Computed values

Q: What does r2SCAN give for MgHf5Ir6 (C2/m)?
A: The lattice constant a is 8.352 Å, the unit-cell parameter b is 13.10 Å and the c lattice constant is 4.368 Å.

Task: estimate the r2SCAN+D3(BJ) result for a Ge dopant on a C site (site 3 of 3) in 6H-SiC (1/24 substitution).
Answer: substitution energy 5.25 eV

Q: What does PBEsol give for RaAg2SiSe4 (No. 23) (remark: doubtful)?
A: The ε_s is 13.8.

Q: What does MEAM (force field) give for the (0 0 1) Zr4Ag surface (No. 139) (10.6 Å slab)?
A: The surface formation energy is 2.37 J m-2.

Task: estimate the r2SCAN result for the neutral Cr self-interstitial in FrCrN2 (No. 227) (supercell of 32 atoms).
Answer: density of states N(E) averaged over approximately E_F ± 0.4 eV 0.282 states/eV per atom, near-E_F spin polarization 38.06 % and net magnetic moment of the simulation cell (spin only) 11.94 μB

Q: What does sX-LDA give for a Sb dopant on a Hf site (next to 6 S) in a sheet of Hf2TiS5Se (doped with 25% antimony)?
A: The calculated E_gap (HOMO-LUMO) is 0.000 eV.

Task: estimate the EAM (force field) result for B19 TiAu (No. 51).
Answer: volume 17.9 Å³/atom
Measurements on TiAu (Pm-3m) find a volume of 17.23 Å³/atom (diffraction).

Q: What does HSE06 give for the (11-20) NaO surface (No. 194) (5.5 Å slab)?
A: The calculated band gap is 2.87 eV.